First-principles data

- dyscrasite (Ag3Sb) (space group Pmm2), uniaxially strained by -1% along [001]: DFT-r2SCAN calculated VBM–CBM gap 0.00 eV [measured: unstrained Ag3Sb (phase not stated): band gap 0 eV (metallic, no gap)]
- SiGe (space group R-3m): DFT-r2SCAN calculated VBM–CBM gap 0.64 eV [measured: Si0.5Ge0.5 (alloy, amorphous): optical gap 1.45 eV (film, hydrogenated a-Si,Ge:H, about 50 at.% Ge, glow discharge, Tauc plot)]
- MgS (space group P6_3mc): DFT-PBEsol calculated VBM–CBM gap 3.21 eV
- Ba3Sn3SiGe2 (space group R32): SCAN calculated VBM–CBM gap 0.00 eV
- Al2SeS (space group R3m), -1.2% biaxial strain in the (0001) plane: PBE+D4 calculated VBM–CBM gap 1.20 eV
- Ag6InSn (space group Pmm2), biaxially strained by +1.5% in the (100) plane: r2SCAN+D3(BJ)+SOC calculated VBM–CBM gap 0.00 eV
- Ba2ZrSnO6 (space group P4/mmm), biaxially strained by +3.6% in the (110) plane: HSE06@PBE calculated VBM–CBM gap 4.60 eV [measured: unstrained BaZr0.5Sn0.5O3 (alloy, Pm-3m): band gap 4.2 eV (UV-vis diffuse reflectance at room temperature)]
- Hf2ZrSnSe8 (space group I-42m): PW91 calculated VBM–CBM gap 0.49 eV